Calculated properties

crystal; space group; system; functional; remark; result; measured
AlAsO4 (100); #65; 6.0-Å-thick slab; r2SCAN+rVV10; -; electron affinity 8.04 eV; -
LiBeAs; P63mc; neutral As vacancy, 72-atom cell; GGA-PBEsol; -; "net spin moment of the cell 1 μB; largest spin moment on one atom 0.092 μB"; -
Sn3ZnO4; #38; -; LDA; -; hole mass (harmonic mean over directions) 0.810 m_e; -
Sc2SiTe (10-10); #166; 3.4-Å-thick slab; r²SCAN; -; surface energy 1.29 J/m²; -
Föppl-structure LiO; -; calcium atom occupying a lithium lattice site (Ca_Li) (site 1 of 2), on 1 of 36 sublattice sites; HSE06; -; "computed widest gap near the Fermi level 3.906 eV; computed gap between filled and empty levels 0.000 eV"; undoped LiO (P63/mmc): optical gap 3.0 eV (powder, 295 K, UV/Vis diffuse reflectance)
Tl2CO3; C2/m; (001) surface, 12.8 Å film; r²SCAN; -; electron affinity 2.58 eV; -
MoFeCo3; P1; -; r2SCAN+rVV10; doubtful: it includes the strain energy of another functional's geometry; energy of mixing from MoFe4 and MoCo4 in the I4/m structure 33.56 meV/atom; -
Ti2Pt2Pd (100); #127; 14.6-Å-thick slab; rMS-RPBEl; -; work function 4.32 eV; -
Co5Ni4; #139; -; optPBE-vdW; -; "net spin moment of the cell 31.44 μB; largest spin moment on one atom 1.648 μB"; -
AgAl5; #164; nickel atom occupying an aluminum lattice site (Ni_Al) (site 1 of 3), on 1 of 20 sublattice sites; r2SCAN+rVV10; doubtful; density of states within about 0.4 eV of the Fermi level 0.308 states/eV per atom; -
CaMnF6; #149; strontium atom occupying a calcium lattice site (Sr_Ca), on 1 of 6 sublattice sites; HSEsol; -; "computed widest gap near the Fermi level 5.559 eV; computed gap between filled and empty levels 5.559 eV; net spin moment of the cell 18 μB; largest spin moment on one atom 2.621 μB"; -
La6Te3SeS2; C2/m; (010) surface, 12.9 Å film; PET-MAD-S 1.6 (machine-learned potential); -; surface energy 0.97 J/m²; -